Calculated properties

According to PBEsol, MnPt3 [P4/mmm] (+0.8% biaxial strain in the (001) plane) has a DOS within ~0.4 eV of EF of 0.904 states/eV per atom, a largest atomic spin magnetic moment of 3.271 μB and a mean in-plane normal stress in the tension-positive convention of 2.630 GPa. Experimentally, unstrained MnPt3 (Pm-3m) has an ordered moment of 3.6 μB (for Mn).

According to r2SCAN+D4, Cl5N2P [P1] (remark: doubtful) has an effective mass of electrons of 3.32 m0.

At the PBEsol+SOC level, MnNi5Ga4 [P4/mmm] shows a DOS within ~0.2 eV of EF of 0.531 states/eV per atom, a largest atomic spin magnetic moment of 3.488 μB and a magnitude of the largest atomic orbital magnetic moment of 0.021 μB.

At the PET-OMat-S (machine-learned potential) level, CoFe2Ni4 [Imm2] shows an E_form of 0.0 eV per atom.

At the r2SCAN level, MnGe2 [I4/mmm] shows a DOS within ~0.2 eV of EF of 0.567 states/eV per atom, an average Fermi velocity of 6.029 10⁵ m/s, a spin polarisation in the vicinity of the Fermi level of -25.15 % and a largest atomic spin magnetic moment of 3.406 μB.

According to GAM, AgNaMnTe2 [F222] has a largest atomic spin magnetic moment of 4.182 μB.

At the LDA level, SSeSnZn [P3m1] (+1% equibiaxial strain in (0001)) shows a computed band gap of 0.7 eV.

According to PBEsol, Pd2Pt2Si [Cmmm] has a V/N of 15 A^3/atom.

According to PBEsol, Bi2Na2O2SSe [Cm] (remark: doubtful: it relaxed to a cell whose proportions differ from the given one's by over 8%) has a V/N of 19 A^3/atom.

At the MACE-MPA-0 (machine-learned potential) level, Ca3O6Se [R-3] shows a V/N of 13 A^3/atom.

According to PBEsol, HfLuNO2 [Imma] has an effective mass of electrons of 0.35 m0.

At the LDA level, Cl6MnRb2 [Fm-3m] (parallel (FM) spin order) shows a V/N of 23 A^3/atom. In experiments on Cl6MnRb2 (Fm-3m), the volume is 26.45 Å³/atom (diffraction).

According to PBEsol, InNTi2 MAX phase (+1.6% equibiaxial strain in (10-10)) has a DOS within ~0.2 eV of EF of 0.559 states/eV per atom, an energy relative to the unstrained structure of 6.401 meV atom⁻¹ and a mean in-plane normal stress in the tension-positive convention of 4.640 GPa.

According to rVV10, S2Se4SnZr2 [P3m1] has an E_form of -1.1 eV per atom.

At the r2SCAN level, CuRuW [I4mm] shows a V/N of 14 A^3/atom.

At the PBEsol level, Ti5Ni3Pd3Al [Imm2] (at 12 GPa) shows a DOS within ~0.4 eV of EF of 0.991 states/eV per atom.